Simulation summary

[HSE06+D3(BJ)] HfZrTiSe6 (P312): theoretical smallest direct gap = 1.212 eV, G_H = 33.10 GPa, aggregate Young's modulus Y (VRH) = 79.63 GPa, single-crystal elastic constant C11 = 133.1 GPa, single-crystal elastic constant C12 = 27.01 GPa, single-crystal elastic constant C13 = 12.55 GPa
[PBEsol] Ga4AlP3As2 (R3m), (10-10) biaxial strain, ε_∥ = +3%, ε_⊥ = 0: theoretical smallest direct gap = 0.685 eV
[HSE06] Ba2SiO4 (I4/mmm): theoretical smallest direct gap = 4.728 eV
[B1WC] BaAgAuSe2 (Cmme), lattice fixed to that of BaAgAuS2: theoretical smallest direct gap = 1.408 eV
[r2SCAN+D3(BJ)] LiI (P-3m1), +1% uniaxial strain along [1-100]: theoretical smallest direct gap = 4.806 eV [experiment: unstrained LiI (Fm-3m): optical gap = 5.94 eV (lowest exciton peak)]
[revTPSS] PbAg2S2 (P-3m1), lattice fixed to that of BaAg2S2: theoretical smallest direct gap = 0.446 eV
[r2SCAN] NaSr2CsCl6 (R3): theoretical smallest direct gap = 5.800 eV
[Hartree-Fock+SOC] Rb2InScS4 (P2/m): theoretical smallest direct gap = 9.229 eV
[r2SCAN+D3(BJ)] LiBaSb (P63/mmc): theoretical smallest direct gap = 1.218 eV
[HSE06] GeSSe (P-3m1), on the lattice of HfSSe: theoretical smallest direct gap = 1.205 eV
[PBEsol0] ZrTi2GeO8 (I-4): theoretical smallest direct gap = 5.008 eV
[mBJ] MgZn2O3 (I4/mmm), pressurized to 6 GPa: theoretical smallest direct gap = 5.157 eV [experiment: MgZn2O3 (alloy, P63mc): band gap = 3.99 eV (film, optical transmission)]
[HSE06] HfTiSi2S8 (I-4m2): theoretical smallest direct gap = 1.975 eV
[HSE06] Mg2SeTe (R-3m): theoretical smallest direct gap = 2.075 eV
[WC] Sr3OS2 (P-3m1): theoretical smallest direct gap = 2.955 eV
[RS-DDH] K3AgZn2Se4 (Cm): theoretical smallest direct gap = 2.720 eV
[evGW0@r2SCAN] HfSnSSe3 (Cm): theoretical smallest direct gap = 2.022 eV
[LDA] CdAs2 (I4122): theoretical smallest direct gap = 0.820 eV
[HSE06] Pb3CdSe2Te2 (R3m), on the lattice of Hg3CdSe2Te2: theoretical smallest direct gap = 0.865 eV
[HSE06] SrCa4CdS6 (C2/m): theoretical smallest direct gap = 3.699 eV
[HISS+SOC] NiAs-type MgTe, under biaxial strain of +1.5% in the (11-20) plane: theoretical smallest direct gap = 2.871 eV [experiment: unstrained MgTe (F-43m): band gap = 3.5 eV (quoted in the Experimental column of Table 1)]
[DD-RSH-CAM] AsOF (P-1), pressurized to 2 GPa: theoretical smallest direct gap = 6.474 eV
[CAM-B3LYP] ordered BeBr1.5I0.5 (Cm), lattice fixed to that of Be2Cl3I: theoretical smallest direct gap = 8.862 eV
[r2SCANh] scheelite-type ScVO4, (001) biaxial strain, ε_∥ = +1.5%, ε_⊥ = 0: theoretical smallest direct gap = 3.697 eV, total energy per atom referenced to zero strain = 6.514 meV atom⁻¹, average in-plane normal stress (+ tensile, − compressive) = 6.459 GPa [experiment: unstrained ScVO4 (I41/amd): optical gap = 3.49 eV (77 K, lowest band of the luminescence excitation spectrum)]
[HSE06] Be2Si2P3Bi (C2): theoretical smallest direct gap = 1.258 eV, directional harmonic mean hole mass ⟨1/m_h*⟩⁻¹ = 0.330 m_e
[BLYP] SrW2O6 (C2/m), -1% biaxial strain in the (001) plane: theoretical smallest direct gap = 1.396 eV
[HISS] Ag2AlAsS4 (P1), under biaxial strain of +1.6% in the (001) plane (remark: doubtful: the cells may differ in a second way, such as a distortion that only some of them made, so their differences needn't come from the stated change): theoretical smallest direct gap = 3.354 eV, total energy per atom referenced to zero strain = -1.313 meV atom⁻¹, average in-plane normal stress (+ tensile, − compressive) = -0.103 GPa
[LC-ωPBE] GeSi7 (Cm), -2.4% biaxial strain in the (001) plane, other dimensions held: theoretical smallest direct gap = 5.799 eV, total energy per atom referenced to zero strain = 20.30 meV atom⁻¹, average in-plane normal stress (+ tensile, − compressive) = -7.170 GPa
[HSE12s+SOC] CsK2Ag2H5 (C2/m), lattice fixed to that of CsK2Na2H5: theoretical smallest direct gap = 2.668 eV
[HSEsol] ε-FeSi (P213): theoretical smallest direct gap = 1.437 eV [experiment: smallest direct gap = 0.08 eV (single crystal, 4.2 K, infrared reflectivity and THz spectroscopy)]
[PBEsol] Al6As5Sb (P-4m2), pressurized to 3 GPa: theoretical smallest direct gap = 0.920 eV
[evGW0@r2SCAN] CsRb2Au3P2 (R-3m): theoretical smallest direct gap = 1.965 eV